Simulation summary

With DFT-r2SCAN, we obtain for a Be atom occupying an Al lattice site in AlInPSb (R3m) (14.3% Be substitution) a lattice constant a of 4.227 Å, a lattice constant c of 20.87 Å, a mean distance from the doped site to its 4 nearest neighbours of 2.387 Å and a change in volume per atom of -2.083 %.

Calculations on a Ni atom occupying a Cu lattice site (site 1 of 2) in GaInCu2Se4 (I-4) (site fraction 1/8) with DFT-PBEsol yield a lattice constant a of 5.659 Å, a lattice constant c of 11.36 Å, a mean distance from the doped site to its 4 nearest neighbours of 2.334 Å and a change in volume per atom of -0.377 %.

Calculations on ZrSn3S8 (P2/m) with MACE-MPA-0+D3(BJ) (machine-learned potential) yield a shear modulus (Hill average) of 25.34 GPa and a Young's modulus (Hill average) of 64.12 GPa.

Calculations on Ge2HfSi3N8 (Pm) with LAK (remark: doubtful) yield a hole mass (harmonic mean over directions) of 1.820 m_e.

Calculations on the (001) surface of α-cristobalite SiO2 (P41212) (5.3 Å film) with HSE06@PBE yield a calculated band gap of 5.14 eV. In the lab, bulk SiO2 (α-quartz, P3121) shows a band gap of 8.9 eV.

With PET-OMAD-S (machine-learned potential), we obtain for Ga3AlPSb3 (Pm) a shear modulus (Hill average) of 28.47 GPa, a Young's modulus (Hill average) of 72.75 GPa, a highest zone-centre vibration of the computed cell of 375.2 cm⁻¹, an energy of mixing from Ga4PSb3 and Al4PSb3 in the Amm2 structure of 1.544 meV/atom, a Poisson's ratio (Hill average) of 0.278 and a Vickers hardness (empirical estimate) of 4.300 GPa.

Calculations on a (100)-oriented surface of GaIn2As2Sb (Imm2) (8.6-Å-thick slab) with DFT-r2SCAN yield an ionization potential of 5.08 eV.

With PBE0@PBE, we obtain for InGaSSe (P-3m1) a calculated widest gap near the Fermi level of 2.048 eV and a calculated gap between filled and empty levels of 2.048 eV.

With DFT-PBEsol, we obtain for Al2GaInS6 (Cm) an energy of mixing from GaAlS3 and InAlS3 in the Cm structure of -15.23 meV/atom.

Calculations on a (11-20)-oriented surface of 2H-gallium arsenide (4.0-Å-thick slab) with PBE+D4 yield an electron affinity of 3.54 eV. Experimentally, GaAs (cubic, F-43m) has an electron affinity of 4.07 eV.

Calculations on a (10-10)-oriented film of diniobium carbide (thickness ≈ 11 Å) with DFT (LDA) yield a work function of 3.56 eV.

Calculations on a P atom occupying a S lattice site in In4Te2SeS (P3m1) (site fraction 1/4) with vdW-DF-C09 (remark: doubtful) yield a net spin moment of the cell of 0.401 μB and a largest spin moment on one atom of 0.084 μB.

Calculations on a neutral N monovacancy (site 2 of 3) in ordered Hf0.25Ti0.75N (Pmmm) (32-atom host supercell, chemical potentials taken from the elemental phases) with PET-MAD-S 1.6 (machine-learned potential) yield a defect formation energy of 2.93 eV.

With DFT-PBEsol, we obtain for a (110)-oriented surface of B2 IrY (Pm-3m) (19.1-Å-thick slab) (remark: doubtful) a density of states within about 0.2 eV of the Fermi level of 0.556 states/eV per atom.

With AM05, we obtain for a (010)-oriented film of MoWTa (thickness ≈ 14 Å, indices referred to the ordered cell, Re substituted for the outermost Mo) a work function of 4.46 eV.

Calculations on a C atom occupying a N lattice site (site 1 of 2) in beta-silicon nitride (6.25% C substitution) with DFT-PBE yield a calculated widest gap near the Fermi level of 2.610 eV and a calculated gap between filled and empty levels of 0.366 eV. Experiment gives undoped Si3N4 (amorphous) a band gap of 5.0 eV (stoichiometric).

With HSE06@PBE, we obtain for a (11-20)-oriented surface of NaSbSSe (R3m) (4.1-Å-thick slab) an ionization potential of 5.19 eV.

Calculations on a (10-10)-oriented surface of wurtzite cadmium selenide (3.8-Å-thick slab) with DFT-PBE yield an ionization potential of 5.63 eV. Experimentally, CdSe (P63mc) has an ionisation energy of 6.62 eV (photoemission).

With AM05, we obtain for a (001)-oriented film of zirconium germanate (approx. thickness 10 Å, S instead of the outermost O) an ionization potential of 5.74 eV.

Calculations on a (001)-oriented surface of PdCo (Fd-3m) (7.5-Å-thick slab) with DFT-PBE yield a net moment of 1.13 μB per atom.

Calculations on potassium cadmium trichloride (Pm-3m) with DFT-PBEsol yield a mean electronic relative permittivity of 3.305, a long-wavelength refractive index (mean over directions) of 1.818 and a birefringence (extraordinary less ordinary index) of 0.000. Experiment gives KCdCl3 (Pnma) a refractive index of 1.7 (powder, at 589 nm, least principal value, grain immersion in white light).

Calculations on Ca3AsPO8 (R3m) with MACE-MPA-0+D3(BJ) (machine-learned potential) yield a highest zone-centre vibration of the computed cell of 1012 cm⁻¹.

With PW91, we obtain for Ba3SrH6N2Se12 (P-6) a calculated widest gap near the Fermi level of 0.768 eV and a calculated gap between filled and empty levels of 0.185 eV.

With PBE+D3(BJ), we obtain for Te substituting for S (site 3 of 3) in HfSSe (P3m1) (1 in 12) a substitution energy of 1.43 eV.

With PBE+D3(BJ), we obtain for I substituting for Te in Mo2SSe2Te (P3m1) (under +1.5% of biaxial strain in the (0001) plane, 1 in 4) a calculated gap between filled and empty levels of 0.000 eV.

Calculations on a neutral Nb monovacancy in a sheet of niobium disulfide (simulation box of 36 atoms) with WC yield a work function of 6.13 eV.

Calculations on ordered Sc0.6In0.4N (C2/m) with DFT-PBE yield a lattice constant a of 10.28 Å, a lattice constant b of 4.592 Å, a lattice constant c of 7.244 Å, a density of 5.953 g/cm³, a mean distance to the nearest neighbour of 2.248 Å and a β of the conventional cell of 134.8 °.

With DFT-PBE, we obtain for a neutral Ge monovacancy (site 1 of 2) in GeSi2C2Sn (P3m1) (48-atom host supercell, chemical potentials taken from the elemental phases) a defect formation energy of -0.49 eV.

Calculations on an isolated sheet of ordered Sb2S1.5Se1.5 (Pm) (number of layers: 2) with PBE+D3(BJ) yield a cleavage energy of 0.53 J/m².

Calculations on a (100)-oriented surface of polar orthorhombic zirconium dioxide (10.6-Å-thick slab) with DFT-PBEsol yield an ionization potential of 7.22 eV.

Calculations on a (11-20)-oriented surface of thallium indium disulfide-II (R-3m) (5.8-Å-thick slab) with DFT-PBEsol yield an electron affinity of 4.01 eV.

With DFT-r2SCAN, we obtain for a neutral In monovacancy in calcite-type indium borate (R-3c) (40-atom host supercell, chemical potentials taken from the elemental phases) a defect formation energy of 10.55 eV.